DFT results

ScCoFeGe2(100) surface in I-4m2, No. 119, d_slab = 3.9 Å
functional: PBEsol
mean distance to the closest neighbouring atom: 2.352 Å
extent of the slab's atomic coordinates along the surface normal: 3.614 Å
minimum distance between any two atoms: 2.307 Å

MgScPd4Sn2(11-20) surface in R-3m, No. 166, d_slab = 9.1 Å
functional: r2SCAN
surface energy γ: 1.07 J m-2

Bi2O2Se (bismuth oxyselenide) in C2/c, No. 15
functional: HSE06
V/N: 20.4 Å³ per atom
measured: Bi2O2Se (I4/mmm): volume 18.49 Å³/atom (diffraction)

BaSF in C2/m, (100) surface, 11.7 Å film
functional: vdW-DF3-opt1
computed minimum direct band gap: 1.980 eV
measured: bulk BaSF (C2/m): band gap 2.7 eV (optical reflectance)

Ga2Te5 in I4/m, Al substituting for Ga, 1 in 16
functional: sX-LDA
computed largest eigenvalue gap in the neighborhood of the Fermi level: 1.330 eV
computed energy of the lowest unoccupied state relative to the highest occupied state: 1.330 eV
measured: Ga2Te5 (I4/m): smallest direct gap 1.36 eV (film, optical absorption corrected for scattering)

Ca3Zn2Si4(010) surface in C2/m, No. 12, d_slab = 6.1 Å
functional: LDA
remark: doubtful: the cell's symmetry or starting geometry may have kept it from a lower structure
E_vac − EF: 3.97 eV

Nb12PtSn3 in Pmmm, No. 47, neutral niobium vacancy (site 5 of 5), relative to the pure elements, supercell of 32 atoms
functional: HSE06
remark: doubtful: it includes the strain energy of another functional's geometry
energy of formation: 2.50 eV

Si7C2Ge5 in C2, No. 5
functional: MACE-MPA-0+D3(BJ) (machine-learned potential)
K0: 97 GPa